formula & space group & system & theory & remark & result & experiment \\
\hline
LiGaO2 & P41212 & - & PBEsol & - & atomic volume 11.2 Å^3/atom & LiGaO2 (Pna21): volume = 10.75 Å³/atom (diffraction) \\
N3 Ta2 W1 & No. 189 & - & r2SCAN & - & atomic volume 11.2 Å^3/atom & - \\
ordered W0.5Mo0.5Se2 & No. 164 & - & PET-OMat-S (machine-learned potential) & doubtful: it includes the strain energy of another functional's geometry & ΔEf -0.60 eV per atom & - \\
CuAu-ordered In0.5Ga0.5Sb & No. 115 & (001) plane strained biaxially by +2%, remaining dimensions unchanged & PET-OMAD-S+D3(BJ) (machine-learned potential) & - & E(ε) − E(0) 7.619 meV/atom; mean in-plane stress (negative in compression) 1.897 GPa & - \\